First-principles data

Compound, Space group, Case, Theory, Remark, Result, experimental value
Ir₄W₃V, Imm2, -, PBEsol, -, "near-Fermi-level density of states (DOS, window half-width ≈ 0.4 eV) 0.736 states/eV per atom", -
Sn₃Y₂La₃, P6₃/mcm, -, PBEsol, -, "near-Fermi-level density of states (DOS, window half-width ≈ 0.4 eV) 1.020 states/eV per atom", -
Ti4CoCu3, P4mm, "Ag substituting for Cu (next to 2 Co, 6 Cu and 6 Ti), 1 in 12", HSE06, -, "near-Fermi-level density of states (DOS, window half-width ≈ 0.4 eV) 0.510 states/eV per atom", -
Fe4Pt, I4/m, -, r2SCAN, -, "near-Fermi-level density of states (DOS, window half-width ≈ 0.4 eV) 0.524 states/eV per atom; spin polarization near the Fermi level -51.51 %; largest on-site spin moment 2.971 μ_B", -
ZnHf₄N₃, P6₃/mmc, -, r2SCAN+D3(BJ)+SOC, -, "near-Fermi-level density of states (DOS, window half-width ≈ 0.4 eV) 0.319 states/eV per atom", -
D03 Fe₃Ge, -, -, r2SCAN, -, "near-Fermi-level density of states (DOS, window half-width ≈ 0.4 eV) 0.717 states/eV per atom; spin polarization near the Fermi level -42.70 %; largest on-site spin moment 2.631 μ_B", "Fe3Ge (Pm-3m): ordered moment = 2.2 μB (for Fe, by magnetisation measurements)"
HfTa3Mn8, P3m1, -, vdW-DF2, -, "near-Fermi-level density of states (DOS, window half-width ≈ 0.4 eV) 1.400 states/eV per atom; spin polarization near the Fermi level 15.89 %; largest on-site spin moment 1.010 μ_B", -
GaZn₂CuSe₄, R3m, "V(Se) (q = 0) defect (next to 1 Ga and 3 Zn), periodic cell with 32 atoms", HSE06, -, "near-Fermi-level density of states (DOS, window half-width ≈ 0.4 eV) 0.152 states/eV per atom", -
AlTa₄Ge, P4/mcc, "Ti(Ta) defect, 1 of 16 replaced", HSE06, -, "near-Fermi-level density of states (DOS, window half-width ≈ 0.4 eV) 0.442 states/eV per atom", -
RhNb, Pmma, "Cu(Rh) defect (site 1 of 2), 1 of 12 replaced", LDA, -, "near-Fermi-level density of states (DOS, window half-width ≈ 0.4 eV) 0.886 states/eV per atom", -
AlW₂Ti₂C₃, P6₃mc, -, HSE06, -, "near-Fermi-level density of states (DOS, window half-width ≈ 0.4 eV) 0.211 states/eV per atom", -
ZrHf₃S₇Te, P3m1, -, rVV10, doubtful, "near-Fermi-level density of states (DOS, window half-width ≈ 0.4 eV) 0.198 states/eV per atom", -
Cu₈Mg₃Sr, P3m1, -, BLYP, -, "near-Fermi-level density of states (DOS, window half-width ≈ 0.4 eV) 0.349 states/eV per atom", -
Zr7C2N5, P-1, "O substituting for N (site 1 of 3), 1 in 10", SOGGA, -, "near-Fermi-level density of states (DOS, window half-width ≈ 0.4 eV) 0.300 states/eV per atom", -
TaHf₂S₅Te, P3m1, "V(S) (q = 0) defect (site 4 of 5), periodic cell with 36 atoms", r2SCAN+D3(BJ), -, "near-Fermi-level density of states (DOS, window half-width ≈ 0.4 eV) 0.422 states/eV per atom", -
Mn₂Pt₂PdCo₄, C2/m, -, r2SCAN, -, "near-Fermi-level density of states (DOS, window half-width ≈ 0.4 eV) 0.699 states/eV per atom; spin polarization near the Fermi level -52.04 %; largest on-site spin moment 3.688 μ_B", -